Computed values

Q: What does DFT-r2SCAN give for CsRbBi2 [P21/c]?
A: The theoretical bandgap energy is 0.5 eV.

Measurements on ZnSc2S4 (Fd-3m) find a band gap of 2.07 eV (powder, diffuse reflectance).
Q: What does DFT-HSE06 give for spinel ZnSc2S4?
A: The theoretical bandgap energy is 1.6 eV.

Q: What does DFT-r2SCAN give for YNiAl2 [Cmcm]?
A: The theoretical bandgap energy is 0.0 eV.

Task: estimate the r2SCAN+rVV10 result for CdBeSi2N4 [Pmn21].
Answer: theoretical bandgap energy 3.3 eV

Q: What does DFT-r2SCAN give for SrCu2Si [R-3m]?
A: The theoretical bandgap energy is 0.0 eV.

Task: estimate the DFT-HSE06 result for Ag2MgGeS4 [Pc].
Answer: theoretical bandgap energy 2.6 eV

Q: What does an optimally tuned hybrid give for SmHfZr4GeNbO16 [P2] (remark: 4f levels left out)?
A: The theoretical bandgap energy is 5.2 eV.

Task: estimate the HSEsol result for Cu2ZnTiS4 [I-42m].
Answer: theoretical bandgap energy 1.6 eV

Task: estimate the DFT-HSE06 result for CdGa3(CN2)N3 [P3m1].
Answer: theoretical bandgap energy 2.3 eV

Q: What does DFT-HSE06 give for MgSn2O5 [Cmc21]?
A: The theoretical bandgap energy is 3.7 eV.

Q: What does DFT-HSE06 give for Li3Zr3TiNi4In3Pb [Cm]?
A: The theoretical bandgap energy is 0.7 eV.

Q: What does DFT-HSE06 give for Pd2S3 [Pmmn]?
A: The theoretical bandgap energy is 1.1 eV.

Q: What does DD-r2SCANH with spin-orbit coupling give for Th(CN2)2 [Fddd]?
A: The theoretical bandgap energy is 5.2 eV.

When GaP (F-43m) is measured, the band gap is 2.3 eV (zincblende, 300 K).
Task: estimate the HSE06+D3 result for GaP.
Answer: theoretical bandgap energy 2.2 eV

Q: What does DFT-HSE06 give for K3NaMg2Si2O8 [C2]?
A: The theoretical bandgap energy is 5.5 eV.

Q: What does DFT-r2SCAN give for TiAuIn [P-4m2]?
A: The theoretical bandgap energy is 0.1 eV.

Task: estimate the DFT-HSE06 result for Lu4ZrGe2O12 [C2/m].
Answer: theoretical bandgap energy 6.0 eV

Experimentally, SrIrO3 (Pnma) has a band gap of 0 eV (a metal, no gap).
Task: estimate the DFT-r2SCAN result for SrIrO3 [Cmcm].
Answer: theoretical bandgap energy 0.0 eV

Task: estimate the DFT-HSE06 result for La2TaNbO2N4 [Pmn21].
Answer: theoretical bandgap energy 2.1 eV

Task: estimate the DFT-HSE06 result for MgZn2N2 [I-4m2].
Answer: theoretical bandgap energy 1.9 eV

As measured, NbON (P21/c) has a band gap of 2.1 eV (film).
Task: estimate the GW (G0W0@r2SCAN) result for baddeleyite-type NbON (start: r²SCAN).
Answer: theoretical bandgap energy 2.5 eV

Task: estimate the r2SCAN+rVV10 result for InSnSbS5 [Pnma] (no spin).
Answer: theoretical bandgap energy 1.7 eV

Q: What does DD-r2SCANH give for Li2ScAlS4 [C2]?
A: The theoretical bandgap energy is 3.3 eV.

Q: What does DFT-HSE06 give for PrBiHf2O7 [P21] (remark: 4f levels left out)?
A: The theoretical bandgap energy is 4.6 eV.

Q: What does DFT-r2SCAN give for SrPd2Al2 [P4/nmm]?
A: The theoretical bandgap energy is 0.0 eV.

Task: estimate the DFT-HSE06 result for CuMg2AlTe4 [I-42m].
Answer: theoretical bandgap energy 2.5 eV

Task: estimate the DFT-HSE06 result for LaTaO4 [C2/c].
Answer: theoretical bandgap energy 5.7 eV

Q: What does DD-r2SCANH with spin-orbit coupling give for InAl3Sb4 [P-43m]?
A: The theoretical bandgap energy is 1.4 eV.

In experiments on Ga2O3 (C2/m), the band gap is 4.9 eV (monoclinic).
Task: estimate the DFT-HSE06 result for monoclinic Ga2O3.
Answer: theoretical bandgap energy 4.2 eV

Q: What does GW (G0W0@r2SCAN) give for BaCa4Se5 [R-3m] (start: r²SCAN)?
A: The theoretical bandgap energy is 3.5 eV.

Task: estimate the HSE06+D3 result for NaO2 [C2/c].
Answer: theoretical bandgap energy 2.2 eV

Q: What does HSE06+D3 give for Cs6GaSb3 [P21/m]?
A: The theoretical bandgap energy is 1.4 eV.